How well do first-principles methods describe fresnoite-type Ba2VSi2O8?

### Lattice constant a
| source | value | notes |
|---|---|---|
| PBE+U | 8.592 Å | calculated |
| measured | 8.483 Å | diffraction |

### Lattice constant c
| source | value | notes |
|---|---|---|
| PBE+U | 5.302 Å | calculated |
| measured | 5.25 Å | diffraction |

### Volume
| source | value | notes |
|---|---|---|
| r²SCAN | 14.54 Å³/atom | calculated |
| r2SCAN+U | 14.55 Å³/atom | calculated |
| PBE+U | 15.06 Å³/atom | calculated |
| measured | 14.53 Å³/atom | diffraction |